Computed values

compound; symmetry; experiment; functional; remark; result
zinc-blende ZnS; F-43m; C44 46.3 GPa (zinc blende); GGA-PBE; -; "elastic stiffness c33 96.8 GPa; elastic stiffness c44 46.0 GPa; elastic stiffness c66 46.0 GPa"
rock-salt EuSe; Fm-3m; ordered moment 6.96 μB (NaCl type, for Eu, extrapolated to 0 K); HSE; -; spin magnetic moment μ_S on the europium atom 6.92 μB
B2 NiAl; -; bulk modulus 166 GPa; rev-vdW-DF2; -; compression modulus 165 GPa
Tl2Hg3Te4; C2/c; volume 31.42 Å³/atom (293 K, diffraction); vdW-DF2; -; volume 40 Å3/atom
Co2VGa; Fm-3m; a = 5.782 Å (diffraction); GGA-PBEsol; -; a-axis lattice constant 5.685 Å
tetragonal CsPb2Br5; -; a = 8.493, c = 15.179 Å (layered tetragonal, single crystal, 300 K, single-crystal XRD); vdW-DF2; -; "a-axis lattice constant 8.835 Å; unit-cell parameter c 15.433 Å"
1T-ZrS2; P-3m1; -; HSE06+D3; -; NAC-corrected ω_max at Γ 370 cm⁻¹
rutile NiF2; -; bulk modulus 119.75 GPa (298 K, isothermal); HSE; -; compression modulus 118 GPa
alpha-ThSi2-type LaSi2; I41/amd; a = 4.28, c = 13.75 Å (C_c (ThSi2 type)); BLYP; -; "a-axis lattice constant 4.498 Å; unit-cell parameter c 13.822 Å"
Li2WO4; R-3; a = 14.376, c = 9.616 Å (powder X-ray diffraction); GGA-PBEsol; -; "a-axis lattice constant 14.368 Å; unit-cell parameter c 9.579 Å"
Na2In2GeSe6; Cc; -; MS2; -; "a-axis lattice constant 12.684 Å; b-axis length 8.251 Å; unit-cell parameter c 12.916 Å; β 108.42 °"
rock-salt NaBr; Fm-3m; longitudinal speed of sound 3.284 km/s (298 K), transverse speed of sound 1.912 km/s (NaCl structure, polycrystal, derived from elastic constants and density, VRH average), Debye temperature 224.6 K (from elastic constants, ultrasonic elastic constants at low temperature); rVV10; -; "longitudinal sound speed 3.56 km s⁻¹; transverse sound velocity 2.00 km s⁻¹; Θ_D 221 K"
defect chalcopyrite ZnGa2S4; I-4; -; r2SCAN+D4; -; formation energy -0.9 eV per atom
RbBi2; Fd-3m; -; r²SCAN; -; volume 37 Å3/atom
EuGa2Se4; Fddd; volume 26.18 Å³/atom (diffraction); GGA-PBE; -; volume 27 Å3/atom
monoclinic NdPO4; -; formation enthalpy -1965 kJ/mol (monazite, powder, 298.15 K, high temperature drop solution calorimetry); r2SCANh; -; formation energy -3.3 eV per atom
monoclinic GeP; C2/m; band gap 0.9 eV; DFT-LDA; -; computed E_gap 0.2 eV
PbCuAsS3; Pmn21; a = 7.634 Å (X-ray back-reflection, on the paper's own axes); r2SCAN+rVV10; -; "a-axis lattice constant 7.597 Å; b-axis length 8.057 Å; unit-cell parameter c 8.775 Å"
tetragonal CsAuBr3 perovskite; I4/mmm; optical gap 1.6 eV (distorted perovskite, optical reflectivity); HSE06+D3; -; computed E_gap 1.0 eV
awaruite (FeNi3); -; C44 124 GPa (298 K); BEEF-vdW; -; "elastic stiffness c33 259 GPa; elastic stiffness c44 123 GPa; elastic stiffness c66 123 GPa"
Eu3Sb4S9; Pnma; -; PBE0; -; formation energy -1.1 eV per atom
Rb4Ge(P2S6)2; C2/c; -; B3LYP; -; "a-axis lattice constant 13.341 Å; b-axis length 8.587 Å; unit-cell parameter c 24.607 Å; β 102.45 °"
A15 V3Ge; Pm-3n; -; optB86b-vdW; -; total magnetic moment per atom 0.0 μB/atom
ZrB12; Fm-3m; C44 265 GPa (low-temperature measurement); PBE+D3; -; "elastic stiffness c33 450 GPa; elastic stiffness c44 264 GPa; elastic stiffness c66 264 GPa"
Ti2InC; P63/mmc; -; vdW-DF3-opt2; without LO-TO splitting; highest Γ-point phonon frequency 638 cm⁻¹
Nd3Ga3Ge2O10S3; P-62c; -; PBE+D3; -; volume 15 Å3/atom
C; Fd-3m; bulk modulus 443 GPa (diamond, polycrystal, CVD diamond); vdW-DF2; -; compression modulus 400 GPa
L12 Mn3Ir; Pm-3m; a = 3.78 Å (L12 (AuCu3 type)); vdW-DF3-opt2; -; a-axis lattice constant 3.649 Å
spinel CuRh2S4; Fd-3m; volume 16.76 Å³/atom (diffraction); vdW-DF2; -; volume 19 Å3/atom
Mn7SiO12; I41/acd; -; r2SCAN+D4; -; total magnetic moment per atom 1.4 μB/atom
BaFeF4; Cmc21; a = 4.24 Å (on the paper's own axes); r2SCAN+U; -; "a-axis lattice constant 4.292 Å; b-axis length 14.912 Å; unit-cell parameter c 5.719 Å"
Nb3Br8; R-3m; volume 25.64 Å³/atom (diffraction); BLYP; it relaxed far from the starting structure; volume 51 Å3/atom